DFT results

As measured, Xe (P63/mmc) has a = 4.34 Å (film, 26 K). As measured, Xe (fcc, Fm-3m) at ambient pressure has a density of 3.54 g/cm³. We ran HSE06+D3 on hexagonal Xe (space group P63/mmc, #194) (under 1.5 GPa pressure) and found that its lattice constant a is 4.177 Å, its lattice parameter c is 6.820 Å, its crystal density is 4.232 g/cm³, its average nearest-neighbor distance is 4.176 Å, its shortest bond length from Xe to its first coordination sphere is 4.176 Å and its maximum first-shell bond length around xenon is 4.177 Å.

We ran r²SCAN on LiSb3O4Br2 (space group Amm2) and found that its harmonic average of the effective mass of holes over crystal directions is 0.893 m_e, its polycrystalline shear modulus in the Voigt-Reuss-Hill approximation is 28.37 GPa, its VRH-averaged elastic modulus E is 72.22 GPa, its Poisson's ratio ν_H in the Hill approximation is 0.273 and its polycrystalline longitudinal sound velocity is 4.022 km s⁻¹.

We ran PBEsol+DMFT on tetragonal CoCuNi (space group I4mm, #107) and found that its highest long-lived on-site d-electron moment in the paramagnetic (PM) phase is 1.172 Bohr magnetons, its largest instantaneous d-shell magnetic moment is 1.701 Bohr magnetons and its quasi-particle mass in units of the bare band mass is 2.838.

We ran PET-OMat-S (machine-learned potential) on monoclinic MgNiPdSi2Sr (space group P21/m, #11) and found that its mean atomic volume is 18.7 Å3/atom.

When rhombohedral GaLa4Zn2 (space group R-3m, #166) is calculated with PET-MAD-S 1.6 (machine-learned potential), the polycrystalline shear modulus in the Voigt-Reuss-Hill approximation is 7.95 GPa, the VRH-averaged elastic modulus E is 22.08 GPa, the C11 is 46.30 GPa, the C12 is 34.71 GPa, the C13 is 21.05 GPa and the C33 is 52.53 GPa.

When tetragonal Cu4Ni (space group P42/m, #84) is calculated with EAM (force field), the polycrystalline shear modulus in the Voigt-Reuss-Hill approximation is 58.11 GPa, the VRH-averaged elastic modulus E is 152.4 GPa, the C11 is 197.5 GPa, the C12 is 93.87 GPa, the C13 is 113.1 GPa and the C33 is 174.6 GPa.

When trigonal CoPd2PtSi5 (space group P3m1, #156) (under uniaxial strain of -3% in the [0001] direction) is calculated with rMS-RPBEl, the D(E) averaged from about 0.2 eV below to about 0.2 eV above E_F is 0.399 states/eV per atom.

When rhombohedral ordered Ba0.5Sr0.5TlI3 (space group R3, #146) (under uniaxial strain of +3% in the [0001] direction) is calculated with PET-MAD-S 1.6+D3(BJ) (machine-learned potential), the mean atomic volume is 49.1 Å3/atom.